- Ga$_2$InTe$_2$ in R3m, #160: HSE06 volume 27.0 Å³/atom
- ZnMg$_3$O$_4$ in Pm$\bar{3}$m, #221, pressurized to 10 GPa: PET-OMat-S+D3(BJ) (machine-learned potential) volume 9.0 Å³/atom
- Ba2LaTaO6 in C2/m: LDA volume 15.5 Å³/atom
- Hf$_5$C in R$\bar{3}$m, #166: rev-vdW-DF2 volume 19.5 Å³/atom
- IrO2 in P42/mnm, -2% uniaxial strain along [100]: PET-OMAD-S (machine-learned potential) volume 10.5 Å³/atom; vs observed: unstrained IrO2 (P42/mnm): volume 10.68 Å³/atom (diffraction)
- LiNiBa$_2$ in R3m, #160: PBEsol volume 34.2 Å³/atom
- YRbK$_2$I$_6$ in R3, #146: r²SCAN volume 49.5 Å³/atom
- SnInMg$_2$Sr in I4mm, #107: r²SCAN volume 27.9 Å³/atom
- Mo$_7$Ta in P4/mmm, #123: MACE-MPA-0 (machine-learned potential) volume 16.0 Å³/atom
- Na$_3$Rb$_3$As$_2$ in R$\bar{3}$m, #166: r²SCAN volume 37.5 Å³/atom
- titanium monosilicide in Cmcm, #63: PET-OMAD-S (machine-learned potential) volume 14.5 Å³/atom
- CaSr$_2$Te$_3$ in P$\bar{3}$m1, #164: OFR2 volume 34.6 Å³/atom